Computed values

With PBEsol, we obtain for KVS2O8 in C2/m, #12 a net spin moment of 0.17 μ_B/atom.
With MS2, we obtain for ScPd2Co in P4/mmm a net spin moment of 0.43 μ_B/atom.
Calculations on Mn3C4 in Immm with PBEsol yield a net spin moment of 0.41 μ_B/atom.
Calculations on Hf2TiCrN4 in Imma, #74 (Imma order with 62% unlike pairs) with HSE06 yield a net spin moment of 0.23 μ_B/atom.
With HSE06+D3(BJ), we obtain for VHfTaS6 in R-3, #148 (R-3 order with 100% unlike pairs) a net spin moment of 0.22 μ_B/atom.
With HSE06, we obtain for SnNi5 in P-62m, #189 (remark: doubtful: the cell isn't fully relaxed) a net spin moment of 0.46 μ_B/atom.
With r²SCAN, we obtain for CrRu2ZnCd in Pmmn, #59 (on the lattice of CrRu2ZnGa) a net spin moment of 0.20 μ_B/atom.
With LDA, we obtain for Ti2MnAu2CoAl2 in P-4m2 a net spin moment of 0.00 μ_B/atom.
With AM05, we obtain for UCo5Si3 in P4/mmm, #123 (+0.75% biaxial strain in the (001) plane) a net spin moment of 0.60 μ_B/atom.
Measurements on unstrained TiCo2Al (L2_1 Heusler, Fm-3m) find a saturation moment per atom of 0.185 μB. Calculations on TiCo2Al in P4/mmm, #123 (on the lattice of TiRu2Al) with LAK (remark: doubtful) yield a net spin moment of 0.35 μ_B/atom.
Calculations on CoCu5 in Cmmm, #65 (at 5 GPa) with PBEsol yield a net spin moment of 0.19 μ_B/atom.
Calculations on NdCN2F in Cmcm, #63 with HSE06 yield a net spin moment of 0.60 μ_B/atom.
Calculations on CeGa in Cmcm, #63 with r²SCAN (remark: doubtful: the cell isn't fully relaxed) yield a net spin moment of 0.60 μ_B/atom.
With LDA, we obtain for IrRh2Fe3Pd2 in Fmmm, #69 a net spin moment of 1.26 μ_B/atom.
With PBEsol, we obtain for Pd2MnGa in Fm-3m, #225 (on the lattice of Co2MnGa) a net spin moment of 0.91 μ_B/atom.
With HSE06, we obtain for Ca3Fe2O4Cl2 in I4/mmm (on the lattice of Sr3Fe2O4Cl2) a net spin moment of 0.73 μ_B/atom.
With HSE06, we obtain for CrSn12 in Im-3, #204 a net spin moment of 0.31 μ_B/atom.
Calculations on Ta4V5 in P-3m1, #164 (on the lattice of Ta4Nb5) with HSE06 yield a net spin moment of 1.12 μ_B/atom.
With PBEsol, we obtain for CmO2 in Fm-3m, #225 a net spin moment of 2.00 μ_B/atom.
With PBEsol, we obtain for RuPd3Ge2Si2 in P4mm, #99 (-0.75% biaxial strain in the (001) plane) a net spin moment of 0.06 μ_B/atom.
With EV93, we obtain for Cu5Fe in Cmmm, #65 a net spin moment of 0.48 μ_B/atom.
With mBEEF, we obtain for Ca3Fe2O5I2 in I4/mmm, #139 a net spin moment of 0.79 μ_B/atom.
With SCAN, we obtain for double perovskite La2FeCoO6 in R-3, #148 (-2.25% uniaxial strain along [0001], other dimensions held) a net spin moment of 0.50 μ_B/atom.
Calculations on MnFe2Al4 in R-3m, #166 with HSE06 yield a net spin moment of 0.96 μ_B/atom.
Calculations on SnZrVS6 in P3m1, #156 with PBEsol yield a net spin moment of 0.11 μ_B/atom.
With HSE06, we obtain for ZrCuAl in Imma, #74 (on the lattice of TiCuAl) a net spin moment of 0.36 μ_B/atom.
With r²SCAN, we obtain for Co3Pt in I4/mmm, #139 a net spin moment of 1.52 μ_B/atom.
Calculations on Na2Li2MoO4 in C2/m, #12 with PBEsol+SOC yield a net spin moment of 0.22 μ_B/atom.
With r²SCAN, we obtain for Mn2TaS4 in C2/m, #12 (remark: doubtful: it relaxed to a cell whose proportions differ from the given one's by over 8%) a net spin moment of 1.33 μ_B/atom.
Calculations on FeB2 in P6/mmm, #191 with SOGGA11 (remark: doubtful: it relaxed to a cell whose proportions differ from the given one's by over 8%) yield a net spin moment of 0.82 μ_B/atom.
Calculations on NdHI2 in R3m, #160 with rVV10 (remark: not the ground state) yield a net spin moment of 0.75 μ_B/atom.
In experiments on MnBiO3 (monoclinic distorted perovskite, C2/c), the saturation moment per atom is 0.784 μB (magnetization). Calculations on MnBiO3 in Pm-3m with PBEsol yield a net spin moment of 0.74 μ_B/atom.